copper manganese chromium oxide (Cu<sub>7</sub>MnCr<sub>8</sub>O<sub>32</sub>) (space group P-1) by Slack's formula on r2SCAN+U's elastic constants -> lattice thermal conductivity at 300 K by Slack's formula 1.5 W/(m K)
CaMg<sub>2</sub>Bi<sub>2</sub> intermetallic (space group P-3m1) by Slack's formula on r2SCAN+rVV10's elastic constants -> lattice thermal conductivity at 300 K by Slack's formula 7.5 W/(m K); vs measured: thermal conductivity 2.91 W/(m K) (polycrystal, 295 K, less the electrons' part, measured total less Wiedemann-Franz electronic part)
ordered AgIn<sub>0.125</sub>Al<sub>0.875</sub>Te<sub>2</sub> (space group I-4) by Slack's formula on r2SCAN's elastic constants -> lattice thermal conductivity at 300 K by Slack's formula 0.5 W/(m K)
scheelite-type BaO<sub>4</sub>W by Slack's formula on r2SCAN's elastic constants -> lattice thermal conductivity at 300 K by Slack's formula 1.6 W/(m K); vs measured: thermal conductivity 3 W/(m K) (single crystal, 298 K)